{"compound": "cesium gold fluoride CsAuF2", "space_group": "R-3m", "method": "LDA", "remark": "doubtful: it relaxed to a cell whose proportions differ from the given one's by over 8%", "volume per atom [A^3/atom]": 17.8}
{"compound": "CdPtAs2", "space_group": "R3m", "method": "PW91", "volume per atom [A^3/atom]": 25.4}
{"compound": "Ta4NbC5", "space_group": "R-3m", "system": "-1% uniaxial strain along [0001]", "method": "PBE", "volume per atom [A^3/atom]": 11.2}
{"compound": "Bi2TiAlO6", "space_group": "I4/m", "method": "PET-OMAD-S (machine-learned potential)", "volume per atom [A^3/atom]": 11.4}
{"compound": "intermetallic Nb3W4", "space_group": "Cm", "method": "PET-OMat-S (machine-learned potential)", "volume per atom [A^3/atom]": 17.0}
{"compound": "aluminum boride AlB2", "space_group": "P6/mmm", "method": "PBEsol", "volume per atom [A^3/atom]": 8.5}
{"compound": "Y3AlN4", "space_group": "P-43m", "method": "PBEsol", "volume per atom [A^3/atom]": 15.8}
{"compound": "tin zirconium titanium oxide Sn2ZrTiO6", "space_group": "P4/mmm", "method": "PBEsol", "volume per atom [A^3/atom]": 13.0}
{"compound": "rock-salt GeC", "space_group": "Fm-3m", "method": "GFN1-xTB (tight binding)", "volume per atom [A^3/atom]": 10.6}
{"compound": "Mg2Zn5O7", "space_group": "R3m", "system": "at 8 GPa", "method": "LDA", "volume per atom [A^3/atom]": 11.0}
{"compound": "fcc Re", "method": "PET-OMAD-S (machine-learned potential)", "volume per atom [A^3/atom]": 14.6, "experiment": "Re (P63/mmc): volume = 14.71 Å³/atom (diffraction)"}
{"compound": "Cs2ZrPCl", "space_group": "P-6m2", "method": "PET-OMat-S (machine-learned potential)", "volume per atom [A^3/atom]": 40.6}
{"compound": "lithium tantalum osmium oxide Li2TaOsO6", "space_group": "R3", "method": "PBE", "volume per atom [A^3/atom]": 10.6}
{"compound": "cementite (Fe3C)", "space_group": "Pnma", "system": "-1% strain applied along the [001] axis", "method": "SevenNet-0 (machine-learned potential)", "volume per atom [A^3/atom]": 9.4, "experiment": "unstrained Fe3C (Pnma): volume = 9.67 Å³/atom (120 K, diffraction)"}
{"compound": "chalcopyrite MgSiN2", "method": "PET-OMAD-S+D3(BJ) (machine-learned potential)", "volume per atom [A^3/atom]": 10.4}
{"compound": "ordered Na0.8Li0.2F", "space_group": "R-3m", "method": "PBEsol", "volume per atom [A^3/atom]": 11.5}
{"compound": "Ti2PdZn", "space_group": "P4/mmm", "system": "-3% biaxial strain in the (001) plane", "method": "vdW-DF", "volume per atom [A^3/atom]": 16.1}
{"compound": "tantalum tungsten titanium carbide Ta2W2TiC5", "space_group": "I4/mmm", "method": "SevenNet-l3i5 (machine-learned potential)", "volume per atom [A^3/atom]": 10.8}
{"compound": "sodium zinc phosphide NaZnP", "space_group": "P4/nmm", "system": "-3% strain applied along the [001] axis", "method": "PBE+D3", "volume per atom [A^3/atom]": 18.0}
{"compound": "GeSSe", "space_group": "P3m1", "method": "PBE+D3", "volume per atom [A^3/atom]": 21.6}
{"compound": "NaLiY2Te4", "space_group": "Cm", "method": "LDA", "volume per atom [A^3/atom]": 28.0}
{"compound": "hafnium tungsten oxide HfWO5", "space_group": "Pmn21", "system": "+2% (010) biaxial strain", "method": "PBE", "volume per atom [A^3/atom]": 15.0}
{"compound": "platinum gold mercury germanide PtAuHg2Ge2", "space_group": "R-3m", "method": "PBE", "volume per atom [A^3/atom]": 22.3}
{"compound": "lanthanum copper silicide LaCu2Si2", "space_group": "I4/mmm", "method": "PET-OMat-S (machine-learned potential)", "volume per atom [A^3/atom]": 17.1}